compound; space group; system; functional; remark; result; expt.
CsTiO6Br; P312, #149; -; r²SCAN; doubtful; direction-averaged hole mass mh (harmonic mean) 3.279 m₀; -
cadmium fluoride; P4_2/mnm, #136; -; r²SCAN+D4; -; volume per atom 15.2 A^3/atom; CdF2 (Fm-3m): volume = 13.03 Å³/atom (diffraction)
ScNbIn; I4mm, #107; -; HSE03; -; "electronic density of states near the Fermi level (within about 0.2 eV) 0.581 states/eV per atom; Fermi velocity averaged over the Fermi surface 3.433 10⁵ m/s"; -
ordered Na0.5Li0.5Cl; Amm2, #38; -; HISS; -; volume per atom 23.7 A^3/atom; -
ordered Sr0.5Ca0.5Bi2O4; Cm, #8; biaxially strained by -1.2% in the (100) plane; PET-OMAD-S+D3(BJ) (machine-learned potential); -; lowest zone-center optical phonon frequency (negative if imaginary) 36.98 cm⁻¹; -
wulfenite (lead molybdate); -; at 3 gigapascals; HSE06; -; computed energy band gap 3.51 eV; -
SrMn2P2; P-3m1, #164; -; PET-OMat-S (machine-learned potential); without LO-TO splitting; highest Γ-point phonon frequency 379 cm⁻¹; -
ZnCd2SSe2; P3m1, #156; -; LAK; -; computed direct band gap 0.932 eV; -
calcium metaplumbate; C2/m, #12; -; r²SCAN+rVV10; -; volume per atom 15.1 A^3/atom; -
Rb2AuF; R-3m, #166; -; PBEsol; -; "c13 15.14 GPa; c33 34.88 GPa; c44 13.69 GPa; Poisson's ratio (Hill) 0.313; speed of sound (longitudinal, polycrystalline) 2.277 km/s; transverse wave speed cT in a polycrystalline solid 1.188 km/s"; -
Pt5Pb; Cmmm; -; r²SCAN; without LO-TO splitting; highest Γ-point phonon frequency 163 cm⁻¹; -
tetragonal indium monotelluride; I4/mcm, #140; -; HSE06; -; volume per atom 33.0 A^3/atom; InTe (Fm-3m): volume = 29.22 Å³/atom (diffraction)
SrAg2O2; P-3m1; -; PBEsol; -; "c33 119.5 GPa; c44 35.51 GPa; Poisson's ratio (Hill) 0.365; speed of sound (longitudinal, polycrystalline) 4.340 km/s; transverse wave speed cT in a polycrystalline solid 1.999 km/s; Debye temperature from elastic constants 269.6 K"; -
K2GeBr4; C2/m, #12; biaxially strained by +0.5% in the (001) plane; BEEF-vdW; -; volume per atom 34.4 A^3/atom; -
MgLaZnIn; F-43m, #216; -; MS-PBEl; -; computed energy band gap 0.00 eV; -
ZrIr2SSe5; Cm, #8; at 3 gigapascals; rVV10; without LO-TO splitting; highest Γ-point phonon frequency 318 cm⁻¹; -
ordered CdBe2S2.5Se0.5; R3m, #160; -; PBEsol; -; compression modulus 76 GPa; -
ordered Sn0.875Ge0.125; Cm, #8; at 2 gigapascals; PBEsol; -; lowest zone-center optical phonon frequency (negative if imaginary) 21.26 cm⁻¹; -
HgSc2Se2Te2; C2, #5; -; HSE06; -; E_form -1.07 eV/atom; -
KTlAu4Nb2S8; Pm, #6; -; HSE06; without LO-TO splitting; highest Γ-point phonon frequency 437 cm⁻¹; -
Cs2ThPbSeS3; Pm, #6; -; SG4; doubtful: it includes the strain energy of another functional's geometry; E_form -1.30 eV/atom; -
MgZnSi; F-43m, #216; -; GAM; -; E_form 0.45 eV/atom; -
Ga5N2As3; Imm2, #44; -; PBEsol; -; lowest zone-center optical phonon frequency (negative if imaginary) 65.60 cm⁻¹; -
Ba2ZnWO6; Fm-3m; +3.6% biaxial strain in the (110) plane, other dimensions held; PBEsol; -; "energy relative to the unstrained structure 31.55 meV per atom; direction-averaged in-plane stress σip (positive for tension) 9.668 GPa"; -